Computed values

Calculations on MgV8O9 (C2/m) with r2SCAN yield a density of 5.45 g/cm³ and a cohesive energy of 5.89 eV/atom.
With r2SCAN, we obtain for CuNiO2 (Cmcm) a magnetic moment of 0.00 μB per atom.
With r²SCAN+rVV10, we obtain for K2MgHfS4 (P2/m) a formation energy of -1.73 eV per atom.
Calculations on Eu2Rh3Au (R-3m) with r2SCAN yield a magnetic moment of 2.17 μB per atom.
With r2SCAN, we obtain for Ag3IrO4 (P-1) a largest atomic moment of 0.65 μB, a magnetisation of 0.00 T, a size of the spin polarisation at Fermi level of 0.0 % and a lead of parallel spins over the best other order of -14 meV per magnetic atom.
Calculations on KMn2Zn2As3 (P4mm) with r2SCAN yield a formation energy of -0.48 eV per atom.
Calculations on NaCd2 (Fd-3m) with LDA yield a density of 6.09 g/cm³ and a states at Fermi level of 0.26 per eV per atom.
Calculations on CsMgBi (P6_3/mmc) with PBE yield a volume of 44.6 Å³ per atom.
Calculations on ScNiGeSi (Cmcm) with r2SCAN yield a volume of 15.5 Å³ per atom.
With PBE, we obtain for NiAlGe (F-43m) a formation energy of -0.41 eV per atom.
Calculations on Ti3Ga (Pm-3m) with r2SCAN yield a density of 5.51 g/cm³, an energy above competing phases of 14 meV/atom and a states at Fermi level of 0.88 per eV per atom.
With PBE, we obtain for NiSc4BN4 (P4/nmm) a bulk modulus of 198 GPa.
Calculations on TaMoO4 (P-42_1m) with r²SCAN+U yield a magnetic moment of 0.00 μB per atom.
Calculations on SiTe (Fm-3m) with PBE yield a magnetic moment of 0.00 μB per atom.
Measurements on NaSbF6 (Fm-3m) find a volume of 17.13 Å³/atom (diffraction). With r2SCAN, we obtain for NaSbF6 (R-3) a volume of 15.2 Å³ per atom.
Calculations on K2CrF5 (P4/mmm) (element: Cr) with r²SCAN+U+V (U and V by linear response) yield a largest moment of an atom by r2SCAN+U+V of 2.39 μB.
Calculations on La3HgN (Imma) with r2SCAN yield a shear modulus of 29 GPa and a Young's modulus of 76 GPa.
Calculations on NaCuMn2S3 (Fmmm) with PBE yield a magnetic moment of 0.00 μB per atom.
With PBE, we obtain for CsTl2VS4 (I-42m) a volume of 31.4 Å³ per atom.
Calculations on BaMg2As2 (I4/mmm) with HSEsol yield a magnetic moment of 0.00 μB per atom.
Calculations on Ba3In2Sn2 (Pmma) with r2SCAN yield a formation energy of -0.74 eV per atom.
Calculations on Sr2AgZn2P3 (P6_3mc) with r2SCAN yield a volume of 21.9 Å³ per atom.
With r²SCANh, we obtain for NaCaYH6 (P-6) a formation energy of -0.63 eV per atom.
Calculations on BaZn3V2O8(OH)2 (R-3m) with HSE06 yield a theoretical band gap of 4.66 eV.
With r²SCAN+rVV10, we obtain for CsLiInCl5 (P4/nmm) a theoretical least direct gap of 1.66 eV.
With HSEsol, we obtain for Cs2PdI2Br4 (Cmmm) a theoretical band gap of 1.03 eV.
Calculations on La2NiH6 (P3m1) with r2SCAN yield a formation energy of -0.57 eV per atom.
With the Wannier-Mott model (on r²SCAN's masses and permittivity), we obtain for ordered Hg0.8Cd0.2O (Imm2) a binding energy of the exciton by the Wannier-Mott model of 0.224 eV and a radius of the exciton by the Wannier-Mott model of 5.6 Å.
With r2SCAN, we obtain for Na2WTcO6 (P-1) a formation energy of -2.06 eV per atom.
Calculations on LaPmO3 (Cm) with r2SCAN yield a density of 6.88 g/cm³ and an energy above competing phases of 16 meV/atom.
With r2SCAN, we obtain for CoNiGe (P63/mmc) a density of 9.07 g/cm³ and a cohesive energy of 4.55 eV/atom.
With r2SCAN, we obtain for Rh2InPb2 (P6_3/mmc) a formation energy of -0.11 eV per atom.